gamma-gallium selenide | HSE06@PBE | calculated minimum direct energy gap 1.399 eV; vs experiment: band gap = 2.0 eV
CdPb$_{3}$S$_{6}$Sn$_{2}$ (Cmmm), under biaxial strain of +1.5% in the (100) plane | DFT-PBEsol (remark: doubtful: the average over energy may be far from the value at the Fermi level itself, and can even change the other way) | average DOS within approximately ±0.4 eV of the Fermi level 0.055 states/eV per atom
AlAuSe$_{2}$ (P$\bar{3}$m1) | DFT (r2SCAN) | theoretical density 7.868 g/cm3 | mean nearest-neighbor separation 2.659 Å | lattice constant a 3.711 Å | cell parameter along the c axis 6.759 Å | average Se-site bond length (6 nearest neighbors) 2.735 Å
WC-type tantalum nitride | DFT (r2SCAN) | N(E$_{F}$) 0.027 states/eV per atom
B$_{2}$Ca$_{3}$Fe$_{6}$Ni (R$\bar{3}$m) | DFT-PBE | lattice constant a 5.205 Å | cell parameter along the c axis 21.70 Å
rutile vanadium dioxide, uniaxial [001] strain of -1.2% | DFT-PBEsol | volume 10 A^3/atom; vs experiment: unstrained VO2 (P42/mnm): volume = 9.77 Å³/atom (diffraction)
RhTi (P$\bar{6}$m2), same cell size and shape as TiCo | WC | calculated bandgap energy 0.0 eV; vs experiment: unstrained RhTi (phase not stated): band gap = 0 eV (a metal, no gap)
TiSiO$_{4}$ (titanium orthosilicate) (Cmmm), uniaxial [100] strain of -0.75% | RPBE | calculated minimum direct energy gap 1.143 eV
2H-silver, +1.5% biaxial strain parallel to (11$\bar{2}$0), zero out-of-plane strain | EAM (force field) | strain energy per atom 5.363 meV/atom | mean in-plane stress (negative in compression) 3.218 GPa
ABW-type AlCsO$_{4}$Si, applied [010]–[001] shear of +3.6% | DFT-PBEsol | strain energy per atom 2.944 meV/atom | shear stress σ$_{s}$ 1.607 GPa
Al$_{5}$BN$_{6}$ (R3) | DFT-PBE | volume 10 A^3/atom
Ge$_{4}$NiPtRu$_{2}$ (Pm), under biaxial strain of +0.8% in the (001) plane | DFT-PBE | strain energy per atom 1.374 meV/atom | mean in-plane stress (negative in compression) 1.922 GPa